Computed values

1. cubic perovskite YAlO3 [#221]: HSE06@PBE calculated electronic band gap 4.71 eV
2. RbAu3Se2 [P-3m1]: revPBE hole effective mass (harmonic mean over directions) 0.583 m_0
3. InSn3 [#225], +1.6% [111] uniaxial strain, lateral dimensions fixed: DFT-r2SCAN calculated electronic band gap 0.00 eV
4. MoSeTe, 2D sheet, uniaxial strain εyy = -1.2%, y in-plane and ⊥ shortest lattice vector: DFT-PBE lattice parameter along the a axis 3.447 Å, lattice parameter b 5.867 Å, ⟨dNN⟩ 2.601 Å, height difference Δz between the highest and lowest atoms 3.682 Å, minimum distance from Mo to its nearest neighbors 2.534 Å, largest Mo–ligand distance in the first coordination shell 2.725 Å
5. ordered Cd0.6Hg0.4Te [#160], under 0.5 GPa pressure: PET-OMat-S (machine-learned potential) cell volume per atom 36.1 A^3/atom
6. RbAuSe [Cmcm]: DFT-PBEsol cell volume per atom 32.0 A^3/atom; vs measured: volume 31.76 Å³/atom (diffraction)
7. MnCo2Pd [#99]: DFT-PBE cell volume per atom 12.9 A^3/atom
8. NaCl-type SnSe: DFT (LDA) Voigt–Reuss–Hill shear modulus 36.44 GPa, VRH Young's modulus 90.82 GPa, C11 157.5 GPa, C12 10.73 GPa, C44 21.86 GPa, polycrystalline Poisson's ratio ν (Hill average) 0.246; vs measured: SnSe (α, Pnma): shear modulus 16 GPa, Young's modulus 39 GPa, Poisson's ratio 0.22
9. B4AsN3 [#215]: GFN1-xTB (tight binding) cell volume per atom 7.7 A^3/atom
10. ordered AlP0.5As0.5 [#8], (001) plane strained biaxially by +1.6%: DFT (LDA) (remark: doubtful) electron effective mass m* 0.33 m_0
11. Na3Ag3P2 [#47]: MACE-MPA-0 (machine-learned potential) cell volume per atom 26.0 A^3/atom
12. Nb2W2Mo [#139]: DFT (LDA) density of states within about 0.2 eV of the Fermi energy 0.530 states/eV per atom
13. ScPt3 [#221], at the lattice parameters of GdPt3: MACE-MPA-0 (machine-learned potential) longitudinal sound speed in the polycrystalline material 3.710 km/s, aggregate shear-wave velocity VS 2.007 km/s, θD from elastic constants 254.4 K
14. TiTaSe4 [#187]: PBE+D3(BJ) calculated density 7.089 g cm⁻³, ⟨dNN⟩ 2.578 Å, lattice parameter along the a axis 3.435 Å, unit-cell parameter c 12.49 Å, ⟨d⟩ from the Ta site to its 6 NNs 2.599 Å
15. pyrite CoS2: PW91 total magnetic moment per atom 0.30 μB per atom; vs measured: saturation moment per atom 0.283 μB (pyrite)
16. AgTaO3 [#167], -0.75% [0001] uniaxial strain: DFT (LDA) cell volume per atom 11.6 A^3/atom; vs measured: unstrained AgTaO3 (R3c): volume 12.10 Å³/atom (diffraction)
17. Mo3Si5C8 [P3m1], -0.75% biaxial strain in the (0001) plane: PET-MAD-S 1.6 (machine-learned potential) energy difference ΔE with respect to the unstrained lattice 1.673 meV/atom, average in-plane stress (tensile positive) -3.151 GPa
18. PbZrSe3 [#99]: SCAN (remark: doubtful) electron effective mass m* 0.53 m_0
19. Cd3In2SnO8 [Cm]: mBJ electron effective mass m* 0.29 m_0
20. ordered Ge0.5Si0.5O2 [#44]: rigid-ion Morse (force field) cell volume per atom 8.9 A^3/atom
21. ordered Sb2S1.5Te1.5 [#12]: DFT (LDA) ΔEf -0.20 eV/atom
22. zinc-blende BP [#216], (110) plane strained biaxially by -2.4%: DFT (LDA) energy difference ΔE with respect to the unstrained lattice 20.51 meV/atom, average in-plane stress (tensile positive) -11.84 GPa
23. MgSnO2 [#99], under 4 GPa pressure: HSE06@PBE calculated minimum vertical band gap 2.417 eV
24. TiCo2Al [#123], (001) plane strained biaxially by +2%: DFT-PBE total magnetic moment per atom 0.04 μB per atom; vs measured: unstrained TiCo2Al (Fm-3m): saturation moment per atom 0.177 μB (at 4.2 or 5 K)
25. BaPbSn2O6 [#123], (001) plane strained biaxially by +0.8%: SevenNet-0 (machine-learned potential) energy difference ΔE with respect to the unstrained lattice 1.651 meV/atom, average in-plane stress (tensile positive) 2.256 GPa
26. ordered Ge0.5Si2.5C [#25], (001) plane strained biaxially by +0.5%: GFN1-xTB (tight binding) cell volume per atom 16.2 A^3/atom
27. ordered In0.5Ga0.5P0.5As0.5 [#8]: DFT-r2SCAN lattice parameter along the a axis 13.55 Å, lattice parameter b 4.079 Å, unit-cell parameter c 11.60 Å, calculated density 4.993 g cm⁻³, ⟨dNN⟩ 2.438 Å, angle between the a and c axes of the conventional cell 115.3 °
28. InGaSb2 [P3m1]: PBE+D3(BJ) ΔEf -0.06 eV/atom
29. fluorite CdF2, biaxially strained by -3.6% in the (001) plane, cell otherwise fixed: DFT-PBE energy difference ΔE with respect to the unstrained lattice 27.28 meV/atom, average in-plane stress (tensile positive) -9.637 GPa
30. LiNO3 [R-3c]: HSE06@PBE calculated electronic band gap 5.24 eV
31. TaSiC2 [Pm], +1% biaxial strain in the (001) plane: MACE-MPA-0 (machine-learned potential) cell volume per atom 12.4 A^3/atom
32. Ca3In2P4 [#58]: PBE0@PBE calculated minimum vertical band gap 2.136 eV